GaSe (space group C2/m), nanosheet, 2-layer slab by PBEsol+D3(BJ) -> VBM depth below vacuum 5.50 eV; vs experimental value: GaSe (P-6m2): ionisation energy = 5.4 eV (ultraviolet photoemission in ultrahigh vacuum)
NbSn3S8 (space group P2/m), nanosheet, 1L nanosheet by PET-MAD-S 1.6 (machine-learned potential) (remark: doubtful: it includes the strain energy of another functional's geometry) -> heat of formation -0.64 eV atom⁻¹
AuSnSb (space group P3m1), neutral antisite Sn on the Sb sublattice, 27-atom supercell, referenced to the pure elements by r2SCAN+SOC (remark: doubtful: it includes the strain energy of another functional's geometry) -> defect formation enthalpy ΔH_f -0.03 eV
CoPt2Pd (space group R-3m), (11-20) surface, 5.4 Å film by WC -> workfunction 4.97 eV
RuRhTe4 (001) surface (space group P21/c), film thickness 12.8 Å by r2SCAN+rVV10 -> electronic DOS in a window of about ±0.2 eV centered on the Fermi energy 0.443 states/eV per atom
Au3Sb2 (space group Ibam) by SOGGA11 -> electronic DOS in a window of about ±0.4 eV centered on the Fermi energy 0.403 states/eV per atom
La4PtAu2Pb (space group Cm) by r2SCAN -> average volume per atom 28.7 Å^3/atom
Sc2C (10-10) surface (space group P-3m1), film thickness 11.4 Å by SevenNet-l3i5 (machine-learned potential) -> surface energy 1.12 J/m2